First-principles data

[r2SCAN shifted to the HSE06 gap] NaSr2AlP3 in #12: calculated offset of the absorption onset above the band gap = 1.05 eV, direct absorption onset at α = 10 μm⁻¹ = 2.95 eV, optical absorption coefficient for vertical transitions at a wavelength of 589 nm = 1.4 per μm, photovoltaic efficiency limit of a 0.5 μm film from direct optical transitions = 13.3 %
[r²SCAN] VPt2Ag in #123: max. atomic-sphere spin moment ms = 1.27 μ_B
[r²SCAN] CuNiIO6 in P42nm: N(EF) = 0.039 per eV per atom
[r²SCAN] TiRh3Ga2 in Cmmm: formation energy per atom = -0.83 eV per atom
[r²SCAN] demartinite (K2SiF6): formation energy per atom = -3.42 eV per atom; vs experiment: K2SiF6 (Fm-3m): formation enthalpy = -2956 kJ/mol (298.15 K, National Bureau of Standards evaluated thermochemical data)
[r2SCAN+rVV10] PbO in #186: ab-plane hole mass = 2.4 m₀, c-axis hole effective mass = 0.66 m₀
[r²SCAN] Ca2Pd3CuSb4 in #115: calculated Eg (with SOC) = 0.00 eV
[r2SCAN+U] BiCu3Ni4O12 in #204: atomic volume = 9.5 Å^3/atom
[r²SCAN] La3Mg2Pd4 in #12: interband part of Im ε(ω) at a photon energy of 3 eV = 9.2, interband part of Im ε(ω) at a photon energy of 5 eV = 6.8
[r²SCAN] Zr2Co4P3 in #189: average atomic basin volume of zirconium from Bader analysis = 12.4 Å3, average atomic basin volume of cobalt from Bader analysis = 11.2 Å3, average atomic basin volume of phosphorus from Bader analysis = 14.9 Å3
[r²SCAN] La2PdAu3Sn2 in #156: elastic modulus c11 = 129 GPa, elastic modulus c12 = 83.0 GPa, elastic modulus c13 = 71.7 GPa, elastic modulus c33 = 97.4 GPa, elastic modulus c44 = 28.7 GPa, elastic modulus c14 = 6.1 GPa
[r2SCAN+rVV10] Rb5H3Cl2 in #12: electron density-of-states effective mass = 0.90 m₀, effective conduction band density of states (300 K) = 2.2e+19 per cm³, E_CB2 − E_CB1 = 0.56 eV, hole mass = 6.1 m₀, hole density-of-states effective mass = 9.0 m₀, VB effective density of states at room temperature = 6.8e+20 per cm³
[r²SCAN] Pd6AuSn2 in C2/m: N(EF) including spin-orbit coupling = 0.35 per eV per atom
[r²SCAN] Rb2ThRe2N6 in #12: r2SCAN-calculated gap in the absence of spin-orbit effects = 1.43 eV
[r2SCAN+SOC] Ca2TaN3 in #36: SOC-induced valence-band spin splitting = 6 meV, conduction-band spin splitting = 0.00 meV, linear spin-splitting coefficient of the conduction band = 0.06 eV Å
[r2SCAN shifted to the HSE06 gap] RbVOF4 in P21/c: RI (long-wavelength limit) = 1.63, electronic dielectric constant = 2.65, n(589 nm) = 1.65, optical birefringence (λ → ∞) = 0.085, birefringence (λ = 589 nm) = 0.091, reciprocal dispersive power = 38
[r²SCAN] ZrVRh6 in P4/mmm: shear modulus of elasticity = 138 GPa, elastic modulus = 350 GPa, Poisson's ratio = 0.27, mass per unit volume = 11 g/cm3, modulus of hydrostatic compression = 251 GPa, universal anisotropy index A^U = 0.35
[r²SCAN] YRh4CuSn2 in #166: electric field gradient Vzz at Y = -3.78 ×10²¹ V/m², electric field gradient asymmetry η at the yttrium nucleus = 0.00, electric field gradient Vzz at Cu = -0.62 ×10²¹ V/m², electric field gradient asymmetry η at the copper nucleus = 0.00, Cu quadrupolar coupling constant CQ (absolute value) = 3.29 MHz, highest ν_NQR(Cu) = 1.65 MHz
[r2SCAN shifted to the HSE06 gap] MgZnZrO4 in #74: refractive index na at 589 nm = 1.89, refractive index at 589 nm for light polarized along b = 1.96, n (E ∥ c, λ = 589 nm) = 1.98
[r²SCAN] V6IrPd in Pm-3: N(EF) = 1.06 per eV per atom
[r2SCAN shifted to the HSE06 gap] Fr2PbF8 in C2/m: refractive index at 589 nm for light polarized along b = 1.36, refractive index n at 589 nm for polarisation normal to (100) = 1.37, n (E ∥ c, λ = 589 nm) = 1.40
[r²SCAN] LiScPu2O8 in #65: electron density-of-states effective mass = 8.3 m₀, effective conduction band density of states (300 K) = 6e+20 per cm³, gap to the next-higher conduction band in the same spin channel = 0.11 eV, hole mass = 3.0 m₀, hole density-of-states effective mass = 10 m₀, VB effective density of states at room temperature = 8.4e+20 per cm³
[r²SCAN] CaGaF6 in Fm-3m: Curie temperature (Tc) = 83 K, mean-field critical temperature = 143 K, TCW = 143 K, bandwidth of the spin-wave dispersion = 624 meV
[r²SCAN] CaYIn in P63/mmc: R(450 nm) = 45 %, R(550 nm) = 50 %, R(633 nm) = 62 %, R(650 nm) = 61 %
[r2SCAN+U shifted to the HSE06 gap] Sr2MnHfO6 in #225: RI (long-wavelength limit) = 2.16, electronic dielectric constant = 4.68, n(589 nm) = 2.24, reciprocal dispersive power = 20, direct absorption onset at α = 1 μm⁻¹ = 3.90 eV, calculated offset of the absorption onset above the band gap = 0.44 eV
[r²SCAN] MnCu2Zn8 in #2: atomic volume = 13.4 Å^3/atom
[r2SCAN+U] CaAgNiF6 in #15: formation energy per atom = -2.55 eV per atom
[r2SCAN+U] InUBr5 in C2/c: electron density-of-states effective mass = 19 m₀, effective conduction band density of states (300 K) = 2e+21 per cm³, gap to the next-higher conduction band in the same spin channel = 0.22 eV, hole mass = 2.2 m₀, hole density-of-states effective mass = 2.6 m₀, VB effective density of states at room temperature = 1.1e+20 per cm³
[r²SCAN] Y2ScCu4Si4 in #71: bulk modulus K = 117 GPa
[r²SCAN] Zr3Hg in Pm-3n: abs. cross section per particle volume (small sphere in water, 400–700 nm) = 16 μm²/μm³, abs. cross section per particle volume (small sphere in water, 700–1350 nm) = 3.1 μm²/μm³
[r²SCAN] PuAu2Si2 in I4/mmm: first-neighbor distance r(Si–Si) = 2.31 Å, shortest Au–Si bond length = 2.56 Å, shortest Pu–Si bond length = 3.24 Å
[r²SCAN] SrCaTi2O6 in Pmc21: energy separation between the two highest valence bands = 0.00 eV